DFT results

DFT-PBEsol predicts that orthorhombic B₂Os (Pmmn) (-1% (001) biaxial strain) has a bulk resistivity at room temperature of 21.9 uOhm cm. Measurements on unstrained B2Os (orthorhombic, Pmmn) find a resistivity of 36 μΩ cm (ceramic, 300 K, four-probe ac resistivity).
PBEsol+DMFT gives HfIrRuY (I4/mmm) a largest paramagnetic-state d-shell local moment at long times of 0.083 μ_B, a largest instantaneous d-shell magnetic moment of 1.451 μ_B and a quasiparticle mass renormalisation of 1.071.
PET-MAD-S 1.6 (machine-learned potential) gives ScGaAl2N4 (Pm) (at 16 GPa) a mean atomic volume of 10.7 Å3/atom.
PET-OMat-S (machine-learned potential) gives ordered BaIn₀.₅Al₁.₅ (Cm) a lowest q = 0 optical phonon frequency ν_opt (minus sign if imaginary) of 67.91 cm⁻¹.